First-principles data

Pb3ZnS4 (space group P4/mmm)
functional: optB88-vdW
m$_{h}$* (harmonic average over directions): 0.157 m0

trigonal Zr$_{3}$VIn$_{2}$C$_{2}$ (space group No. 156)
functional: SevenNet-l3i5 (machine-learned potential)
remark: without LO-TO splitting
highest phonon wavenumber at q = 0 (without LO–TO splitting): 516 cm-1

hexagonal Al$_{4}$SiC$_{4}$, at 1.5 GPa
functional: r2SCAN-L
calculated band-gap energy: 1.33 eV
measured: Al4SiC4 (hexagonal wurtzite-type Al4SiC4, P63mc) at ambient pressure: band gap = 2.5 eV (phase modulated spectroscopic ellipsometry)

hexagonal Y$_{3}$MnAl$_{3}$SiGe (space group No. 174), spins alternating (0001) planes
functional: HISS
remark: doubtful: it includes the strain energy of another functional's geometry
energy referenced to the solution from a ferromagnetic initial guess: -320.4 meV per Mn atom